Calculations on zinc-blende ZnSe (space group F-43m) (+2% biaxial strain in the (111) plane, other dimensions held) with DFT-PBEsol yield a calculated band gap of 1.0 eV. In experiments on unstrained ZnSe (sphalerite, F-43m), the band gap is 2.58 eV (at Γ). With DFT-HSE06, we obtain for β-beryllia (+0.75% [100]/[001] shear strain) a calculated band gap of 9.1 eV. In experiments on unstrained BeO (P63mc), the band gap is 10.6 eV. With DFT-PBE, we obtain for WC-type niobium mononitride (space group P-6m2) (at 3 GPa) a calculated band gap of 0.0 eV. When NbN (Fm-3m) at ambient pressure is measured, the band gap is 0 eV (a metal, no gap). With DFT-PBE, we obtain for ZnCd3Se4 (space group P-43m) a calculated band gap of 0.6 eV. With PW91, we obtain for rock-salt TiC (space group Fm-3m) (-1.5% uniaxial strain along [111], other dimensions held) a calculated band gap of 0.0 eV. Calculations on InBN2 (space group P-4m2) (-3% biaxial strain in the (001) plane) with PBE+D3 yield a calculated band gap of 0.6 eV. With DFT-r2SCAN, we obtain for D022 titanium trialuminide (space group I4/mmm) (under uniaxial strain of +1.6% in the [001] direction) a calculated band gap of 0.0 eV. When unstrained TiAl3 (phase not stated) is measured, the band gap is 0 eV (metallic, no gap). Calculations on TiSiC2 (space group P-4m2) with rSCAN yield a calculated band gap of 0.8 eV. Calculations on TiMoN2 (space group Imm2) (-1.6% (001) biaxial strain) with DFT-r2SCAN (remark: doubtful: the gap is so narrow that the bands may be crossed or inverted) yield a calculated band gap of 0.1 eV. With DFT-PBE, we obtain for Cu2TlS2 (space group I4/mmm) a calculated band gap of 0.0 eV. With GW (G0W0 from PBE), we obtain for antifluorite Li2Se (space group Fm-3m) (-2% biaxial strain in the (111) plane) a calculated band gap of 4.4 eV. Calculations on hexagonal diamond Si (space group P63/mmc) (+2% biaxial strain in the (0001) plane) with DFT-PBEsol yield a calculated band gap of 0.3 eV. Experiment gives unstrained Si (4-layer polytype, P63/mmc) a band gap of 1.2 eV (optical transmission). Calculations on beta-cristobalite-type GeO2 (space group I-42d) with DFT-r2SCAN yield a calculated band gap of 4.4 eV. Measurements on GeO2 (rutile, P42/mnm) find a band gap of 4.68 eV (10 K, optical absorption). Calculations on 2H-aluminium nitride (under uniaxial strain of -0.75% in the [11-20] direction) with DFT-HSE06 yield a calculated band gap of 5.6 eV. In the lab, unstrained AlN (wurtzite, P63mc) shows a band gap of 5.9 eV (300 K). Calculations on In4P3As (space group P-43m) (on the lattice of In4P3Sb) with DFT-PBEsol (remark: doubtful: the gap is so narrow that the bands may be crossed or inverted) yield a calculated band gap of 0.0 eV. Calculations on rutile zinc difluoride (space group P4_2/mnm) (at 16 GPa) with GW (G0W0 from PBEsol) yield a calculated band gap of 7.4 eV. As measured, ZnF2 (P42/mnm) at ambient pressure has a band gap of 7.0 eV.